Experiment gives AuAg3Se2 (I4132) a formation enthalpy of -77.17 kJ/mol (powder, 298.15 K, EMF of solid-state galvanic cells). At the r2SCAN level, AuAg₃Se₂ in R32 shows a formation energy of -0.11 eV per atom.
At the HSE06 level, Pb₆S₂Te₃Se in Cm shows a mean distance from Se to its 6 nearest neighbours of 3.122 Å.
At the PBEsol level, ordered In₀.₂₅Ga₀.₅Al₀.₂₅P in P-42m (remark: without LO-TO splitting) shows a highest zone-center phonon of 422 cm⁻¹.
According to GW (G₀W₀@HSE06), CuLa₂LiO₂S₂ in P-4m2 has a calculated smallest direct gap of 3.526 eV.
According to Stillinger-Weber (force field), ordered Cd₀.₄Zn₀.₆S₀.₆Se₀.₄ in Imm2 (+2% biaxial strain in the (010) plane) has a volume of 23.5 Å³ per atom.
According to r²SCAN+rVV10, Hf2PtPd in P4/mmm has a density of states within about 0.2 eV of the Fermi level of 0.804 states/eV per atom and a mean Fermi velocity of 5.655 10⁵ m/s.
At the GAM level, AgAuNi₂ in Fm-3m (on the lattice of Ni2AuSn) (remark: without LO-TO splitting) shows a highest zone-center phonon of 211 cm⁻¹.
According to MACE-MPA-0 (machine-learned potential), Ni₄Mn in Immm has a lowest optical phonon at the zone centre (negative if imaginary) of 110.5 cm⁻¹.
According to r2SCAN, In₂Cu₂Ni₃Co in Fmmm (remark: doubtful: the cell and its end members may not have kept one structure) has an energy of mixing from Ni2CuIn and Co2CuIn in the P4/mmm structure of 18.32 meV/atom.
At the r2SCAN level, AlZn₂Pd₃ in Cmmm (on the lattice of Cu3Zn2Al) shows a lowest optical phonon at the zone centre (negative if imaginary) of 71.91 cm⁻¹.
According to HISS, ordered Zr₀.₅Ti₀.₅Si₂ in C2/m has a calculated band gap of 0.00 eV.
At the DD-RSH-CAM level, AsSeCl in P2₁/m shows a calculated band gap of 1.67 eV.
At the PBEsol level, LuY₃Ba₄O₁₀ in Cm (-3% biaxial strain in the (010) plane, other dimensions held) shows a lowest optical phonon at the zone centre (negative if imaginary) of 78.43 cm⁻¹, a mean electronic relative permittivity of 4.165 and a long-wavelength refractive index (mean over directions) of 2.041.
According to PBEsol+DMFT, Pt2PdAl in Fmmm has a largest lasting moment of a d shell in the paramagnet of 0.036 μB, a largest instantaneous moment of a d shell of 0.757 μB and a mass enhancement of the quasiparticles of 1.020.
At the r2SCAN level, Co₃CaB₂ in P6/mmm shows a formation energy of -0.23 eV per atom.
According to rev-vdW-DF2, Ta₄SiC in P2/m has a volume of 15.9 Å³ per atom.
According to PET-MAD-S 1.6 (machine-learned potential), Al₄In₂AsP₃Sb₂ in C2 has a shear modulus (Hill average) of 31.44 GPa, a Young's modulus (Hill average) of 80.80 GPa, a highest zone-centre vibration of the computed cell of 394.8 cm⁻¹, an energy of mixing from InAl2P2Sb and InAl2As2Sb in the Imm2 structure of 0.285 meV/atom, a Poisson's ratio (Hill average) of 0.285 and a Vickers hardness (empirical estimate) of 4.747 GPa.
At the MACE-MPA-0+D3(BJ) (machine-learned potential) level, Ga₄In₃P₆As in R3m (remark: without LO-TO splitting) shows a highest zone-center phonon of 367 cm⁻¹.
According to r2SCAN, CuGdOSe in P4/nmm (+2.25% uniaxial strain along [100], other dimensions held) (remark: without LO-TO splitting) has a highest zone-center phonon of 491 cm⁻¹.
According to LDA, Ag₃C₃N₃Te₂S in Cm has an electron effective mass of 0.33 electron masses.
At the PBEsol level, ordered Sc₀.₂₅In₀.₂₅Al₀.₅N in P-4m2 shows a static dielectric constant of 10.8.
According to PBEsol, ordered Mg₀.₂Cd₀.₄Zn₀.₄Se in Imm2 (on the lattice of MgCd2Zn2S5) has a calculated band gap of 1.39 eV.
According to PBEsol, ordered Sn₀.₅Si₀.₅C in Cm has a mean distance from Si to its 2 nearest neighbours of 1.931 Å and a mean distance from Sn to its 2 nearest neighbours of 2.211 Å.
At the LDA level, ZrRuRhGa in F-43m (remark: without LO-TO splitting) shows a highest zone-center phonon of 219 cm⁻¹.